Simulation summary

indium gallium nitride InGa2N3 (space group Imm2), (010) slab, 15.0-Å-thick slab / PBE / surface energy: 1.57 J/m2
gallium lutetium oxide GaLu3O6 (space group R3) / PBEsol (remark: doubtful) / hole mass (harmonic mean over directions): 2.401 m_e
iron cobalt silicide FeCo2Si (space group Fm-3m) / PBE / net moment: 1.33 μB/atom; vs experiment: saturation moment per atom 1.48 μB (full Heusler)
Y4Bi3Sb (space group Pm-3m), neutral Sb-on-Bi antisite, 32-atom cell / r²SCAN / mean outward shift of the defect site's first shell of neighbours: -0.027 Å / largest shift of a host atom: 0.027 Å
Sc3Al2InN6 (space group Cm) / r²SCAN / mean electron mass: 0.56 m_e
intermetallic Ru3NiPt2Al6 (space group Cmmm) / PBEsol / density of states within about 0.4 eV of the Fermi level: 0.296 states/eV per atom
NiAs-type MgTe (space group P63/mmc) / PBEsol / volume: 25.8 Å³/atom; vs experiment: MgTe (P63mc): volume 33.00 Å³/atom (diffraction)
barium lead hafnium oxide BaPbHf2O6 (space group P4/mmm) / MACE-MPA-0+D3(BJ) (machine-learned potential) / volume: 14.4 Å³/atom
intermetallic Fe5Co4Ni (space group P4/mmm) / PBEsol / lowest optical phonon at the zone centre (negative if imaginary): 92.48 cm⁻¹
Si3N4, (0001) film, about 7 Å thick, with Sb for the outermost N / LDA / ionization energy: 5.42 eV
iron sulfide FeS, substitutional gold impurity at the iron site in a sheet, Au doping level: 25% / PBE / density of states within about 0.4 eV of the Fermi level: 0.835 states/eV per atom
LuLaCO (space group R3m), neutral vacant lutetium site, supercell size: 28 atoms, reference: pure elements / PBEsol / defect formation energy: 5.76 eV
(110) C49 TiSi2 surface (space group Cmcm), 10.3-Å-thick slab / PBE / density of states within about 0.2 eV of the Fermi level: 0.458 states/eV per atom
niobium tungsten chromium nitride NbWCr2N2 (space group P4/nmm), (100) slab, 7.5-Å-thick slab / PBE (remark: doubtful) / work function: 4.28 eV
ordered W0.5Mo0.5S2 (space group Pmma), isolated sheet, N = 2 layers / PBE+D3(BJ) / electron affinity: 4.19 eV
Al4AsPBi2 (space group Pm) / PET-MAD-S 1.6 (machine-learned potential) / volume: 26.7 Å³/atom